crystal	symmetry	system	theory	remark	highest optical phonon frequency at Γ [cm-1]	lab value
N	P6$_3$/mmc, No. 194	-	r2SCAN+D3(BJ)	without LO-TO splitting	2498	N2 (Pa-3): highest zone-centre phonon 2328 cm⁻¹ (Raman)
SrCaAl$_4$O$_8$	F-43m, No. 216	-	MACE-MPA-0 (machine-learned potential)	without LO-TO splitting	778	-
PdAg8	I4/mmm	-	GFN1-xTB (tight binding)	without LO-TO splitting	151	-
Cd$_8$S$_6$SeTe	R3m, No. 160	+2% [0001] uniaxial strain	r2SCAN	without LO-TO splitting	287	-